compound; space group; case; experimental value; functional; result
SrBiO2Cl; Cmcm; -; band gap = 3.5 eV (powder); HSE06; computed Eg (direct) 4.64 eV
chalcopyrite zinc germanium diarsenide; -; -; -; DD-r2SCANH with spin-orbit coupling; difference between the lowest direct and fundamental band gaps (E_dir − Eg) in DD-r2SCANH 0.00 eV
AsTeCl; C2/m; -; -; r2SCAN; "Cl EFG Vzz -5.94 10²¹ V/m²; EFG asymmetry parameter η at Cl 0.41; ³⁵Cl NQR frequency 6.03 MHz; ³⁵Cl quadrupolar coupling constant CQ 11.73 MHz"
Al1 H3 Li4 O2; R-3m; -; -; HSE06; computed Eg (direct) 4.71 eV
Na2Tl2OBr2; I4/mmm; -; -; HSE06; computed Eg (direct) 3.21 eV
pyrite platinum diphosphide; -; -; density = 9.01 g/cm³; r2SCAN; "ρ 9.10 g/cm^3; energy relative to the most stable decomposition products -352 meV/atom; cohesion energy 4.94 eV atom⁻¹"
PbSnSb2Te2; P3m1; -; -; PBEsol; net magnetic moment μ 0.0 μB per atom
P1 Pt5 Sn1; P4/mmm; -; -; r2SCAN; V/N 16 Å³ per atom
TiOF; P4/mmm; -; -; r2SCAN+rVV10; "photon-energy span of the optically clear window above the lowest-lying plasmon mode 1.97 eV; width of the spectral range with hyperbolic behavior 0.74 eV; metric chroma (C*) 29; L* 76; colour coordinate a* 3; b* 28"
In2 Li1 Y1; Fm-3m; -; -; r2SCAN; "ρ 5.72 g/cm^3; energy relative to the most stable decomposition products 59 meV/atom; cohesion energy 3.10 eV atom⁻¹; Fermi-level density of states 0.30 per eV per atom"
Be1 Cs1 P1; Cmcm; -; -; r2SCAN; V/N 39 Å³ per atom
Cu1 La1 Si3; I4mm; -; -; PBEsol; "logarithmic average phonon frequency ω_log 18.0 meV; λL (clean limit) 45 nm; clean-limit coherence length 245 nm; superconducting gap anisotropy on the Fermi surface 37 %; λ × mean-squared phonon energy 334 meV²"
Zr3Os; Fm-3m; -; -; PBE; computed bandgap 0.0 eV
tantalum triselenide; P21/m; -; -; r2SCAN; net magnetic moment μ 0.0 μB per atom
KTiS2; P63/mmc; -; -; r2SCAN; net magnetic moment μ 0.0 μB per atom
BaAg2S2; P-3m1; temperature: 300; -; Boltzmann equation in r2SCAN; average phonon broadening relative to mode frequency at 300 K from the BTE with the r2SCAN functional 12.6 %
Ge4 S7 Se1 Sr4; P21; -; -; r2SCAN+rVV10; net magnetic moment μ 0.0 μB per atom
Rb2IrTlH6; Fm-3m; -; -; r2SCAN+rVV10; computed bandgap 2.3 eV
ZrSiTe; P4/nmm; -; -; optB88-vdW; net magnetic moment μ 0.0 μB per atom
TlLaCdSe3; Cmcm; -; -; r2SCAN; V/N 31 Å³ per atom
Cl3 In2 Tl1; Cmcm; -; -; r2SCAN+rVV10; V/N 29 Å³ per atom
B8 Ca6 La6 O27; P-62m; -; -; r2SCAN, static, by perturbation theory; "powder-averaged static SHG coefficient 2.05 pm/V; maximum co-polarised NLO coefficient d in the static limit 2.97 pm/V"
RbBF4; F-43m; -; -; r2SCAN+rVV10; "ρ 2.99 g/cm^3; energy relative to the most stable decomposition products 42 meV/atom; cohesion energy 5.02 eV atom⁻¹"
Bi1 Dy1 O1 S2; P4/nmm; -; -; a symmetry test for polarity (on r2SCAN's structure); intrinsic coercive electric field Ec 0.0 MV/cm